According to MACE-MPA-0 (machine-learned potential), hexagonal TaNb₄N₅ in P6̄m2 (-1.2% biaxial strain in the (11-20) plane) has a volume per atom of 10.8 Å³/atom.
At the Stillinger-Weber (force field) level, monoclinic Cd₂SSe in Cm shows a volume per atom of 26.2 Å³/atom.
At the PET-OMAD-S (machine-learned potential) level, cubic Zn₂La in Fd3̄m shows a volume per atom of 19.9 Å³/atom. Experiment gives Zn2La (Imma) a volume of 23.00 Å³/atom (diffraction).
According to PET-MAD-S 1.6 (machine-learned potential), TaVS5 in I4mm (at 4 GPa) has a volume per atom of 29.1 Å³/atom.
At the PET-OMAD-S (machine-learned potential) level, WPO5 in Pnma (+2% uniaxial strain along [010]) shows a volume per atom of 14.3 Å³/atom. In experiments on unstrained WPO5 (Pna21), the volume is 13.67 Å³/atom (diffraction).
According to r2SCAN meta-GGA, monoclinic Pb₃CdSe₄ in C2/m (+1.5% biaxial strain in the (100) plane) has a volume per atom of 28.2 Å³/atom.
At the PBE+SOC level, cubic Cs₂InYBr₆ in Fm3̄m shows a volume per atom of 43.0 Å³/atom.
According to DFT-LDA, Ge3SSe2 in P-3m1 (at 3 GPa) has a volume per atom of 19.4 Å³/atom.
According to PW91, triclinic Sn₆Pb₅Si in P1 has a volume per atom of 38.5 Å³/atom.
At the SevenNet-l3i5 (machine-learned potential) level, orthorhombic HgMgSeTe in Pmm2 shows a volume per atom of 32.3 Å³/atom.
According to SevenNet-0 (machine-learned potential), Zr5C2N3 in C2/m has a volume per atom of 12.7 Å³/atom.
According to DFT (PBE), trigonal ZnGeN₂ in P3m1 has a volume per atom of 12.0 Å³/atom. As measured, ZnGeN2 (Pna21) has a volume of 11.40 Å³/atom (diffraction).